Simulation summary

- fluorite-type NiSi$_{2}$, (110) surface, 9.6 Å thick: PBEsol work function 4.83 eV [experiment: NiSi2 (Fm-3m): work function 5.03 eV]
- Bi$_{4}$Sb$_{4}$Se$_{3}$S$_{3}$Te$_{6}$ (Pm): PBE+D3(BJ) formation energy -0.29 eV/atom
- Al$_{4}$P$_{3}$As (R3m): MACE-MPA-0 (machine-learned potential) (remark: without LO-TO splitting) highest zone-center phonon 446 cm-1
- LaYO3 (P21/m), (010) surface, 5.6 Å film: PBE0@PBE electron affinity 0.79 eV
- 1T-SnSe$_{2}$ (P-3m1), sheet, 2L: PBE+D3(BJ) calculated band gap 0.65 eV [experiment: bulk SnSe2 (P-3m1): band gap 1.21 eV (300 K, piezoreflectance)]
- Ag$_{3}$Sn, (100) film, thickness t ≈ 7 Å: r2SCAN+SOC density of states within about 0.2 eV of the Fermi level 0.298 states/eV per atom
- Ba2SiGeO6 (P21): MACE-MPA-0 (machine-learned potential) formation energy -2.78 eV/atom
- WC-type MoP, (11-20) surface, 6.4 Å thick: LDA work function 4.80 eV
- In$_{3}$AlN$_{4}$ (R3m), neutral In vacancy defect (v$_\text{In}$) (site 1 of 3), 32-atom simulation cell: PBE (remark: doubtful: the moment doesn't fit the electron count, so bands are partly filled on this k-mesh) net spin moment of the cell 1.269 μB, largest spin moment on one atom 0.534 μB
- Ta$_{2}$O$_{5}$ (Cmmm), (010) surface, 13.0 Å thick: GLLB-SC calculated band gap 2.84 eV [experiment: bulk Ta2O5 (phase not stated): band gap 4.1 eV (approximate value)]
- TiTaNb$_{2}$N$_{4}$ (P3m1), neutral N vacancy defect (v$_\text{N}$) (next to 3 Ta and 3 Ti), biaxially strained by +1.5% in the (0001) plane, cell of 32 atoms: PBE density of states within about 0.4 eV of the Fermi level 0.360 states/eV per atom
- HfTiSi$_{4}$ (P2/c), (001) surface, 9.0 Å thick: PBEsol density of states within about 0.2 eV of the Fermi level 0.481 states/eV per atom
- Pt$_{3}$PdGeSi$_{3}$ (Pm), substitutional Ga on the Si site (Ga$_\text{Si}$) (next to 2 Ge, 1 Pd and 5 Pt), 16.7% Ga-doped: rev-vdW-DF2 density of states within about 0.4 eV of the Fermi level 0.232 states/eV per atom
- PdAuSn$_{2}$ (P-3m1): SevenNet-l3i5 (machine-learned potential) volume 22.2 Å³/atom
- Sn$_{2}$Si$_{4}$C$_{5}$Ge (P3m1), neutral H in an interstitial position (H$_\text{i}$), 36-atom supercell, referenced to the pure elements: PET-MAD-S 1.6 (machine-learned potential) formation energy 1.20 eV
- Ga$_{2}$Al$_{2}$P$_{3}$Cl$_{3}$, (100) film, about 10 Å thick, orientation given in the ordered crystal's axes, with antimony in place of the outermost phosphorus: HSE06@PBE calculated smallest direct gap 2.031 eV
- TaSi$_{2}$ (I4/mmm), (001) surface, 16.3 Å thick: r2SCAN density of states within about 0.2 eV of the Fermi level 0.283 states/eV per atom
- Sn$_{2}$GeSe$_{6}$ (C2/m): PBE+D3(BJ) volume 24.4 Å³/atom
- HfZrTiN3 (Imm2), (010) surface, 6.7 Å film: PBEsol work function 2.48 eV
- matlockite PbFCl, (100) surface, 6.1 Å thick: PBE ionization potential 6.35 eV
- gamma-CuBr, (110) surface, 6.1 Å thick: revPBE electron affinity 2.86 eV
- δ′-Ti$_{2}$N, (001) surface, 6.7 Å thick: PBE surface energy 1.87 J/m2
- NbSSe, sheet: r2SCAN lattice constant a 3.416 Å, height between the outermost atoms 3.203 Å
- Al5As4Sb (I-4m2), (100) surface, 8.2 Å film: r2SCAN ionization potential 5.24 eV